Simulation summary

Bi5Sb7, (010) film, about 13 Å thick ({11-20} on the underlying hexagonal axes) by PBEsol → electron affinity (EA) 4.2 eV
Cu<sub>19</sub>Ag [No. 2], Ni dopant on a Cu site (NiCu) (site 9 of 10), 1-in-38 replacement by BLYP (remark: doubtful: it includes the strain energy of another functional's geometry) → substitutional energy 0.1 eV
In<sub>2</sub>PdLa<sub>3</sub>Mg<sub>3</sub>, film, in (10-10) orientation,, thickness: approx. 13 Å, indexing: ordered cell, substitution: Sn for outermost In by r2SCAN → E<sub>vac</sub> − E<sub>F</sub> 3.0 eV
Ga<sub>3</sub>InY<sub>8</sub>O<sub>2</sub> [No. 6] by SevenNet-l3i5 (machine-learned potential) → E<sub>mix</sub> (ref. Y<sub>4</sub>In<sub>2</sub>O and Y<sub>4</sub>Ga<sub>2</sub>O, both P21/m) 14.82 meV atom⁻¹
InGaAl2P4 [Pmm2], neutral In-on-Al antisite, 64-atom cell by HSE06 → theoretical largest gap near E<sub>F</sub> 2.199 eV, theoretical energy of the lowest unoccupied state relative to the highest occupied state 2.199 eV
InSc [No. 123], Zr dopant on a Sc site (ZrSc), 1-in-16 replacement by vdW-DF-cx → density of states within about 0.4 eV of the Fermi energy 0.879 states/eV per atom
NiRb<sub>2</sub>S<sub>2</sub>, film, in (010) orientation,, ~11 Å thick, indexed on the ordered crystal's axes by SOGGA → theoretical electronic band gap 0.0 eV
silver gallium sulfide (AgGaS<sub>2</sub>) [No. 31] by PET-OMat-S (machine-learned potential) → mean atomic volume 23 Å3/atom [observed: AgGaS2 (I-42d): volume 21.15 Å³/atom (diffraction)]
TaLaGe [No. 129], (100) surface, 4.0 Å thick by r2SCAN → E<sub>vac</sub> − E<sub>F</sub> 3.1 eV
Zr4CuAs [P4/mcc], Li substituting for Cu, 1 in 4 by HISS → density of states within about 0.4 eV of the Fermi energy 0.648 states/eV per atom
NiPdFeMn [No. 156], (11-20) surface, 7.7 Å thick by PBEsol (remark: doubtful) → specific surface energy 2.4 J/m2
Zn<sub>2</sub>NiO<sub>4</sub> [No. 74], neutral Zn vacancy (VZn) (6-fold site), supercell size: 28 atoms by r2SCAN → average outward breathing displacement of the defect's nearest neighbours 0.045 angstrom, largest displacement magnitude among host-lattice atoms 0.089 angstrom
La<sub>2</sub>Te<sub>5</sub> [No. 11], Se dopant on a Te site (SeTe) (site 5 of 5), 1-in-20 replacement by rVV10 (remark: doubtful: it relaxed to a cell whose proportions differ from the given one's by over 8%) → substitutional energy 0.0 eV
In<sub>3</sub>Hg<sub>2</sub>Li<sub>3</sub>Se<sub>8</sub> [No. 81] by r2SCAN → elastic stiffness c44 22.05 GPa, Voigt-Reuss-Hill Poisson ratio ν<sub>VRH</sub> 0.330, longitudinal acoustic velocity (polycrystalline average) 3.247 km s⁻¹, polycrystalline transverse sound velocity 1.637 km s⁻¹, elastic Debye temperature θ<sub>D</sub> 182.0 K
Al4PAs2Sb [Amm2] by HSE06 → theoretical largest gap near E<sub>F</sub> 1.356 eV, theoretical energy of the lowest unoccupied state relative to the highest occupied state 1.356 eV
Rh<sub>4</sub>ScMg [No. 216], Li dopant on a Mg site (LiMg), 1-in-4 replacement by PBEsol → density of states within about 0.4 eV of the Fermi energy 0.897 states/eV per atom